SO2Cl2 in Fdd2, at 2 GPa / PET-OMat-S+D3(BJ) (machine-learned potential) / volume: 18.9 Å³ per atom
CuAgCdSiS2Te2 in No. 5 / PET-OMAD-S (machine-learned potential) / volume: 24.2 Å³ per atom
PbCdSn2Sb4 in No. 82 / PET-OMat-S (machine-learned potential) / volume: 39.2 Å³ per atom
Zr2RuGe in No. 11 / SevenNet-0 (machine-learned potential) / volume: 19.0 Å³ per atom
Ga4BAs3Sb2 in No. 160 / SG4 / volume: 23.0 Å³ per atom
Mg3NSb in No. 221 / rSCAN / volume: 16.4 Å³ per atom
RbKAuAs in P21/m / r²SCAN+D3(BJ) / volume: 30.2 Å³ per atom
Cu2ZrP2 in No. 164, +1.5% uniaxial strain along [0001] / HSE06 / volume: 15.7 Å³ per atom
LaRu2GeP in No. 107, +1% biaxial strain in the (001) plane / PBEsol / volume: 17.6 Å³ per atom
LaFe2C2 in I4/mmm, +4.5% biaxial strain in the (001) plane / r2SCAN / volume: 12.9 Å³ per atom
LaIrIn5 in No. 123 / HISS+SOC / volume: 23.9 Å³ per atom
hafnium diselenide (HfSe2) in No. 61 / MACE-MPA-0 (machine-learned potential) / volume: 22.7 Å³ per atom
TaMnRu2 in No. 123 / PBEsol / volume: 14.3 Å³ per atom
Pt3S2Se2Te2 in P3m1 / rev-vdW-DF2 / volume: 21.8 Å³ per atom
LiScRhSb in F-43m / HSE06 / volume: 16.2 Å³ per atom
SrAgZnSi2 in No. 119 / r2SCAN / volume: 19.6 Å³ per atom
Mg2MnRuAl2 in No. 65 / MACE-MPA-0 (machine-learned potential) / volume: 18.9 Å³ per atom
Fe2CoPtNi2 in P4mm, -2.4% biaxial strain in the (110) plane / r²SCAN+rVV10 / volume: 11.7 Å³ per atom
RhAg5 in No. 123 / r2SCAN / volume: 16.6 Å³ per atom
SrCaSb in No. 139, at 2 GPa / BEEF-vdW / volume: 33.4 Å³ per atom
Cs2AgCl7 in No. 139 / PET-MAD-S 1.6+D3(BJ) (machine-learned potential) / volume: 30.6 Å³ per atom
ZrSe5 in No. 63, -1.6% uniaxial strain along [001] / PET-OMAD-S+D3(BJ) (machine-learned potential) / volume: 23.3 Å³ per atom
CaAl2TiO6 in No. 146 / r2SCAN / volume: 9.8 Å³ per atom
Ta6NiPt3 in No. 38, +0.75% biaxial strain in the (100) plane / HSE12s / volume: 16.6 Å³ per atom
Ba3In2O6 in No. 139, +2% biaxial strain in the (110) plane / BEEF-vdW / volume: 18.6 Å³ per atom; vs expt.: unstrained Ba3In2O6 (I4/mmm): volume = 17.29 Å³/atom (diffraction)
KBaSb in P63/mmc / PET-OMat-S (machine-learned potential) / volume: 40.4 Å³ per atom
Ba4Tl3InBi4 in No. 8 / r2SCAN / volume: 40.5 Å³ per atom
RuWO5 in No. 38 / HSE06 / volume: 12.7 Å³ per atom
La6Sn3O2 in I4/mmm / HSE06 / volume: 29.1 Å³ per atom
TaRu in No. 129 / LAK / volume: 16.7 Å³ per atom; vs expt.: TaRu (P4/mmm): volume = 15.79 Å³/atom (diffraction)
Ta4Cr3 in No. 191 / SevenNet-l3i5 (machine-learned potential) / volume: 15.7 Å³ per atom
Cd3Zn2Te5 in Imm2 / r2SCAN / volume: 32.4 Å³ per atom